Calculated properties

GeSe, sheet by hybrid DFT (HSE06) → valence band maximum below the vacuum level 4.82 eV
germanium (Ge) (R-3, #148), pressurized to 8 GPa by GFN1-xTB (tight binding) → volume 20.2 Å³/atom [expt.: Ge (Fd-3m) at ambient pressure: volume = 22.63 Å³/atom (298 K, diffraction)]
SiPdGe (P4/nmm) by MACE-MPA-0 (machine-learned potential) (remark: without LO-TO splitting) → highest Γ-point phonon frequency 359 cm⁻¹
NiPtFeMn (Pmmm, #47), (010)-plane biaxial strain: +1.5% by DFT (PBEsol) (remark: not the ground state) → first-shell Pt bond distance (max.) 2.618 Å, εzz (z normal to the (010) plane) -1.668 %
ordered SnS1.5Se0.5, freestanding sheet by DFT (r2SCAN) → E_vac − E_CBM 5.24 eV
hcp cobalt metal (P6_3/mmc, #194) by DFT-LDA → volume 10.0 Å³/atom [expt.: volume = 11.08 Å³/atom (diffraction)]
ilmenite potassium metaantimonate by DFT (PBE) → mass per unit volume 4.299 g/cc, avg. NN distance rNN 2.149 Å, unit cell dimension a 5.489 Å, lattice constant c 18.55 Å, mean distance between the potassium site and the 3 closest atoms 2.613 Å [expt.: a = 5.361, c = 18.211 Å (diffraction)]
Li2Mg3F8 (R-3m) by LDA+U → CBM effective mass 0.60 mₑ
CuPt-ordered InGaAs2 (R3m), +2% biaxial strain in the (0001) plane by MACE-MPA-0 (machine-learned potential) → elastic strain energy 6.937 meV atom⁻¹, direction-averaged in-plane stress σip (positive for tension) 2.015 GPa
Cs2Ge2Cl3Br3 (P-4m2, #115) by PBEsol+D3 → CBM effective mass 0.09 mₑ
YSb3Te6 (R3m, #160) by DFT-LDA (remark: doubtful: it includes the strain energy of another functional's geometry) → formation energy from the elements -0.44 eV per atom
AlH3 (R-3c), at 1.5 GPa by DFT (PBE) (remark: without LO-TO splitting) → highest Γ-point phonon frequency 1989 cm⁻¹
marcasite-type ruthenium diantimonide by DFT (r2SCAN) → volume 21.5 Å³/atom [expt.: volume = 21.05 Å³/atom (diffraction)]
theta-aluminum(III) oxide by DFT (PBEsol) → CBM effective mass 0.38 mₑ
SnHfSrBaO6 (Pmmm, #47) by SevenNet-0 (machine-learned potential) → formation energy from the elements -2.83 eV per atom
hexagonal diamond elemental tin (P6_3/mmc, #194) by PET-MAD-S 1.6 (machine-learned potential) → volume 35.5 Å³/atom [expt.: Sn (I41/amd): volume = 27.06 Å³/atom (298 K, diffraction)]
molybdenum(IV) telluride (MoTe2), freestanding sheet by DFT-LDA → CBM effective mass 0.58 mₑ
PtHfS2Se2 (Pm, #6), shear strain of +6.75% between the [010] and [100] directions by HSE06@PBE → calculated direct gap Eg,dir 1.274 eV
VTaGe2Si2 (Cm, #8) by WC → density of states at the Fermi energy 0.338 states/eV per atom
ordered Cd0.5Zn0.5O (P3m1, #156), pressurized to 10 GPa by DFT (PBEsol) → dilatation ΔV/V -7.175 %
ordered AlP0.25As0.75 (Pc, #7) by GFN1-xTB (tight binding) (remark: without LO-TO splitting) → highest Γ-point phonon frequency 405 cm⁻¹
ordered Hg0.5Zn0.5Se (P3m1, #156), (0001)-plane biaxial strain: +0.5% by DFT (r2SCAN) → εzz (z normal to the (0001) plane) -0.373 %
NiHgO2 (R-3m, #166) by LDA (VWN) → near-Fermi-level density of states (DOS, window half-width ≈ 0.2 eV) 0.495 states/eV per atom, mean Fermi speed 3.065 10⁵ m/s
Sn2Mn5ScC2 (I4/mmm, #139) by DFT (PBEsol) → formation energy from the elements -0.04 eV per atom